First-principles data

Compound  Symmetry  lab value  Theory  Result
PdPtSi (palladium platinum silicide)  P4/nmm  -  MACE-MPA-0 (machine-learned potential)  C44 9.57 GPa; Hill-averaged Poisson ratio 0.427; polycrystalline P-wave velocity 4.277 km s⁻¹; transverse acoustic velocity v_T in polycrystalline form 1.527 km s⁻¹; Θ_D (elastic) 208.0 K
B2KO6P  P-1  -  PBEsol  calculated energy band gap 5.03 eV
LiMnAs (lithium manganese arsenide)  P4/nmm  ordered moment 3.72 μB (tetragonal, antiferromagnetic, for Mn, 1.6 K, neutron powder diffraction)  LDA  density of states N(E) averaged over approximately E_F ± 0.4 eV 0.373 states/eV per atom; max. atomic spin moment m_s 3.183 Bohr magnetons
ReOF2  C2/m  -  r2SCAN  density of states N(E) averaged over approximately E_F ± 0.2 eV 0.186 states/eV per atom